- Cr2O3 (R-3c): r2SCAN0 calculated smallest direct gap 6.16 eV [experimental value: Cr2O3 (corundum, R-3c): smallest direct gap 3.2 eV (film, 300 K, UV-Vis-IR absorption)]